Compound & Symmetry & System & Theory & Remark & Result & observed \\
\hline
Mg3ZnSe4 & I-42m, #121 & - & PBEsol & - & average volume per atom 25.2 Å3/atom & - \\
SrCa3Bi6 & C2 & - & r2SCAN & - & incompressibility 40 GPa & - \\
CoSnPb & Ima2 & - & WC & - & near-Fermi-level density of states (DOS, window half-width ≈ 0.4 eV) 0.751 states/eV per atom & - \\
BaSrMg2SeS3 & Pmm2, #25 & - & r2SCAN & - & formation energy from the elements -1.99 eV/atom & - \\
Hf2ZnN & P6_3/mmc, #194 & pressure: 3 GPa & HSE06 & - & near-Fermi-level density of states (DOS, window half-width ≈ 0.2 eV) 0.267 states/eV per atom & - \\
Au2Ge2BiSb & Pm, #6 & - & r2SCAN & doubtful: the k-mesh, or the interpolation on it, may be too coarse & b-axis lattice constant 4.032 Å; unit-cell parameter c 6.748 Å; conventional-cell β 91.64 deg & - \\
NiAs-type niobium(II) sulfide & - & - & HISS & - & average volume per atom 15.2 Å3/atom & volume = 15.42 Å³/atom (diffraction) \\
K2ScSbTe3S & Pm, #6 & under uniaxial strain of +1.2% in the [001] direction & r2SCAN & - & ΔE vs. the undeformed cell 0.583 meV/atom; uniaxial stress σ (positive in tension) 0.486 GPa & - \\
Sc2ZrMg & Pmm2, #25 & - & PET-OMat-S (machine-learned potential) & - & incompressibility 52 GPa & - \\
SnC6Si & P3m1 & - & r2SCAN & - & ρ 4.854 g/cm³; mean NN distance 1.619 Å; a-axis length 2.929 Å; unit-cell parameter c 10.08 Å; ⟨d⟩ from the C site to its 4 NNs 1.753 Å & - \\
Sr2Al3Zn & R-3m & - & PBEsol & - & out-of-plane (c-axis) ρλ product 14.06 10⁻¹⁶ Ω m²; ν_VRH 0.201; polycrystalline longitudinal elastic wave velocity vl 5.021 km/s; transverse sound velocity vt of the polycrystalline aggregate 3.073 km/s; Debye temperature (elastic) 357.8 K & - \\
NbRuNiAl & F-43m, #216 & - & PET-OMat-S (machine-learned potential) & - & second-order elastic constant C11 194.4 GPa; second-order elastic constant C12 195.3 GPa; second-order elastic constant C44 78.38 GPa & - \\
MnZn3Te4 & P-42m, #111 & biaxially strained by +0.8% in the (110) plane & HSE06 & - & average volume per atom 30.2 Å3/atom & - \\
BaSr2Tl3S3Cl3 & Cm, #8 & (001) biaxial strain, ε∥ = +2%, ε⊥ = 0 & PBEsol & without LO-TO splitting & ω_max(Γ) 208 cm⁻¹ & - \\
Ce2NBi & P4/nmm & - & HSE06 & - & total magnetic moment per atom 0.49 μ_B/atom & - \\
KLa2NbO6 & C2/m & -1.5% biaxial strain in the (010) plane & r2SCAN & - & average volume per atom 15.5 Å3/atom & - \\
Sn4CdSTe4 & R3m, #160 & - & PET-OMat-S (machine-learned potential) & without LO-TO splitting & ω_max(Γ) 177 cm⁻¹ & - \\
Y2CuAl & P4/mmm, #123 & - & r2SCAN & - & ρ 5.015 g/cm³; mean NN distance 3.039 Å; a-axis length 3.472 Å; unit-cell parameter c 7.371 Å; ⟨d⟩ from the Cu site to its 8 NNs 3.008 Å & - \\
BaAu2 & P6/mmm, #191 & - & MACE-MPA-0 (machine-learned potential) & - & average volume per atom 29.6 Å3/atom & volume = 27.44 Å³/atom (diffraction) \\
MgZr2C & R-3m & - & HSEsol & - & near-Fermi-level density of states (DOS, window half-width ≈ 0.2 eV) 0.297 states/eV per atom; Fermi-surface average of vF 4.535 10⁵ m/s & - \\
Ru3Ir & P-6m2 & - & PBEsol & - & near-Fermi-level density of states (DOS, window half-width ≈ 0.2 eV) 0.753 states/eV per atom; Fermi-surface average of vF 6.122 10⁵ m/s; direction-averaged ωp 7.996 eV; basal-plane Drude plasma energy ħω_p 8.347 eV; Drude plasma frequency for light polarized along c 7.243 eV; mean ρ0 × λ over crystal directions 5.239 10⁻¹⁶ Ω m² & - \\
Ba3Ti2O7 & Fmm2 & -2.25% uniaxial strain along [010], other dimensions held & PBEsol & - & ε(0) 56.6 & - \\
Cd4Zn2Se3STe2 & C2, #5 & - & HSE06 & without LO-TO splitting & ω_max(Γ) 260 cm⁻¹ & - \\
Ru5Ni & P-6m2 & +1.2% uniaxial strain along [1-100] & PET-OMat-S (machine-learned potential) & - & ΔE vs. the undeformed cell 2.387 meV/atom; uniaxial stress σ (positive in tension) 4.743 GPa & - \\
Sr2Ag3In & Cm, #8 & - & PET-OMat-S (machine-learned potential) & - & average volume per atom 27.4 Å3/atom & - \\
NiWP2 & P6_3/mmc, #194 & - & LDA & - & average volume per atom 13.0 Å3/atom & - \\
KMgAuSe2 & P2/c, #13 & - & HSE06 & - & computed minimum direct band gap 3.233 eV & - \\
Ca2TeI2 & R-3m, #166 & - & r²SCAN+rVV10 & without LO-TO splitting & ω_max(Γ) 227 cm⁻¹ & - \\
HfV2O & Cmmm & - & PBEsol & - & formation energy from the elements -1.11 eV/atom & - \\
LuTaN2O & Pmc2_1, #26 & - & HSE06 & - & computed minimum direct band gap 3.120 eV; hole eff. mass (directional harmonic avg.) 0.647 m₀ & - \\
Nb2Ti3Ir & R-3m, #166 & - & HSE06 & - & near-Fermi-level density of states (DOS, window half-width ≈ 0.2 eV) 0.683 states/eV per atom; Hill shear modulus 91.59 GPa; aggregate Young's modulus Y (VRH) 235.4 GPa; second-order elastic constant C11 278.2 GPa; second-order elastic constant C12 86.67 GPa; second-order elastic constant C13 151.8 GPa & - \\
vanadium monohydride (VH) & Cccm, #66 & - & PBEsol+DMFT & - & max. long-lived d moment (PM state) 0.100 μ_B; max. instantaneous d moment 1.819 μ_B; quasiparticle mass enhancement 1.260 & - \\